Calculated properties

Crystal & Space group & Case & Method & Volume [Å³/atom] & experimental value \\
\hline
Cs3KH3Br & Pmmm & - & r2SCAN & 36.4 & - \\
potassium nitrite (KNO2) & Imm2 & - & LDA & 16.7 & KNO2 (Cm): volume 18.41 Å³/atom (diffraction) \\
YCuIn3 & I4mm & - & r2SCAN & 22.6 & - \\
NiAu & P4/nmm & at 2 GPa & r2SCAN & 13.9 & - \\
Mg4ZnCd3In4 & P-43m & - & PBEsol & 23.7 & - \\
Ir6Zn3Al2Ga & Immm & - & HSE06 & 13.5 & - \\
CuAl2Se3I & Cm & - & r2SCAN & 25.4 & - \\
MgCdSe2 & P4/mmm & - & HSE06 & 21.9 & - \\
ordered Rb0.5K1.5ZnSe2 & Cm & - & PBEsol & 29.4 & - \\
KF2 & I4/mmm & - & HSE06 & 17.2 & - \\
Y3GaN & Pm-3m & - & r²SCAN+rVV10 & 21.1 & - \\
ordered Sn0.1Ge0.3Si0.6 & Imm2 & +3% biaxial strain in the (100) plane & GFN1-xTB (tight binding) & 24.4 & - \\